Calculated properties

According to DFT-PBE, cubic O6 Sc1 Sn2 Ta1 (Fm-3m, no. 225) has a V/N of 14 Å³ per atom. At the DFT (LDA) level, In5P2As3 (Cm) shows an enthalpy of formation of -0.2 eV atom⁻¹. At the DFT-PBEsol level, cubic ordered PbHf0.5Ti0.5O3 (Fm-3m, no. 225) (remark: doubtful) shows an effective mass of electrons of 0.76 m_e. According to DFT-PBE, tetragonal ordered Ba0.5Ca0.5HfO3 (P4/mmm, no. 123) has a calculated density of 7.341 g/cm³, a mean nearest-neighbor separation of 2.230 Å, a cell parameter a of 4.147 Å, a cell length c of 8.292 Å and a mean bond length between the Ca site and its 12 nearest neighbours of 2.893 Å. According to DFT-r2SCAN, Ga2AlInAsBi3 (Cm) (-1% uniaxial strain along [010]) (remark: doubtful) has a D(E) averaged from about 0.2 eV below to about 0.2 eV above EF of 0.040 states/eV per atom. At the SevenNet-l3i5+D3(BJ) (machine-learned potential) level, Cd2AsCl (R3m) (remark: doubtful: the cell is unstable against strain in DFT) shows a compression modulus of 33 GPa. According to RPBE, rhombohedral ordered LiTa0.5Nb0.5O3 (R3, no. 146) (+0.75% biaxial strain parallel to (10-10)) (remark: doubtful) has a directional harmonic mean hole mass ⟨1/mh*⟩⁻¹ of 1.899 m_e. As measured, unstrained GaN (F-43m) has a highest zone-centre phonon of 552 cm⁻¹. According to PET-OMat-S (machine-learned potential), zinc-blende gallium mononitride (F-43m, no. 216) (-2.4% biaxial strain parallel to (110)) (remark: without LO-TO splitting) has a highest-frequency Γ mode without LO–TO splitting of 551 cm^-1. At the DFT-PBEsol level, orthorhombic B2 Fe1 Ni1 (Amm2, no. 38) (+0.5% biaxial strain parallel to (001)) shows a net magnetic moment μ of 0.2 μ_B/atom. According to PET-OMat-S (machine-learned potential), orthorhombic Co1 Fe3 Ni7 Pd1 (Pmm2, no. 25) (+1.5% biaxial strain parallel to (001)) has an elastic strain energy of 3.078 meV atom⁻¹ and a mean in-plane stress (negative in compression) of 2.845 GPa. At the PBE+D3(BJ) level, GaB3N3P (Cm) shows an effective mass of electrons of 0.64 m_e. At the DFT (LDA) level, trigonal Mo1 S1 Te3 V1 (P3m1, no. 156) (at the lattice parameters of WMoSTe3) (remark: doubtful) shows a D(E) averaged from about 0.2 eV below to about 0.2 eV above EF of 0.360 states/eV per atom and a spin polarization near the Fermi level of -13.36 %. At the DFT (LDA) level, trigonal Co2 Pd1 Si6 (P-3m1, no. 164) (-4.5% biaxial strain parallel to (10-10)) shows a V/N of 13 Å³ per atom. According to r2SCAN+rVV10, Ni2SeS (P-6m2) has a D(E) averaged from about 0.2 eV below to about 0.2 eV above EF of 0.640 states/eV per atom and an average Fermi velocity of 3.692 10⁵ m/s. According to SevenNet-0 (machine-learned potential), orthorhombic Ge1 S1 Sb2 Te3 (Imm2, no. 44) has a V/N of 31 Å³ per atom. According to PBE+U, monoclinic Cr1 Li3 O6 V2 (C2/m, no. 12) has a largest on-site spin moment of 2.900 Bohr magnetons.